Calculated properties

At the HSE06 hybrid DFT level, HgSn2Pb3S6 in C2/m (on the lattice of Pb3Sn2HgSe6) shows a theoretical lowest direct band-gap energy E_dir of 1.100 eV.
According to HSE06+D3, ZnLaGeI in R-3m (+3.6% biaxial strain in the (0001) plane) has a theoretical lowest direct band-gap energy E_dir of 1.020 eV, a total energy per atom referenced to zero strain of 21.99 meV atom⁻¹ and an average in-plane normal stress (+ tensile, − compressive) of 3.152 GPa.
At the OFR2 level, Sb4SeSTe4 in Pm shows a theoretical lowest direct band-gap energy E_dir of 0.281 eV.
At the vdW-DF2 level, SnHf2GeO8 in I-4m2 (+2.25% shear strain between [110] and [001]) shows a theoretical lowest direct band-gap energy E_dir of 3.274 eV.
According to TM, Bi2ThLi2 in P-3m1 (at 3 GPa) has a theoretical lowest direct band-gap energy E_dir of 0.746 eV.
At the DFT-LDA level, ZrO2 in P4_2/nmc shows a theoretical lowest direct band-gap energy E_dir of 4.073 eV. Experimentally, ZrO2 (tetragonal, P42/nmc) has a smallest direct gap of 5.87 eV (film, nanostructure, 5 nm layers in Al2O3 nanolaminate, Al2O3 absorption subtracted, optical transmission and reflection).
According to r2SCAN+D3(BJ), C30H12O4 in P-1 (at 8 GPa) has a theoretical lowest direct band-gap energy E_dir of 1.243 eV. Experimentally, C30H12O4 (P-1) has an optical gap of 2.2 eV (film, UV-vis absorption onset).
At the HSE06 hybrid DFT level, RbKCs2Se6 in Cm shows a theoretical lowest direct band-gap energy E_dir of 1.871 eV.
According to HSE06 hybrid DFT, CdAg2GeSe3Te in Cm (+1% uniaxial strain along [100]) has a theoretical lowest direct band-gap energy E_dir of 0.728 eV, a total energy per atom referenced to zero strain of 0.385 meV atom⁻¹ and a uniaxial stress (tension positive) of 0.472 GPa.
At the rVV10 level, SiS2 in P21/c shows a theoretical lowest direct band-gap energy E_dir of 2.840 eV.
At the HSE06+D3 level, Kr in Im-3m shows a theoretical lowest direct band-gap energy E_dir of 8.642 eV and an energy relative to the face-centred cubic (fcc) structure of 4.28 meV atom⁻¹. In the lab, Kr (Fm-3m) shows a band gap of 11.6 eV (exciton series limit in absorption and reflection).
According to DFT (PBEsol), InF3 in R-3c (-2% biaxial strain in the (0001) plane) has a theoretical lowest direct band-gap energy E_dir of 4.228 eV. When unstrained InF3 (R-3c) is measured, the band gap is 8.2 eV.
According to HISS, Ge2H4O2SSe in Pc has a theoretical lowest direct band-gap energy E_dir of 4.098 eV and a hole eff. mass (directional harmonic avg.) of 1.171 m_0.
At the rev-vdW-DF2 level, SnPbS2 in Amm2 (on the lattice of PbSnSe2) shows a theoretical lowest direct band-gap energy E_dir of 0.984 eV.
According to r2SCAN meta-GGA, hexagonal GaInO3 in P6_3/mmc (+1.12% shear strain between [11-20] and [0001]) has a theoretical lowest direct band-gap energy E_dir of 2.402 eV. When unstrained GaInO3 (β-Ga2O3 type, C2/m) is measured, the band gap is 3.3 eV (approximate).
According to DD-r2SCANH, scheelite-type ZrSiO4 (at 4 GPa) has a theoretical lowest direct band-gap energy E_dir of 7.054 eV and a median optical transition energy of 12.48 eV.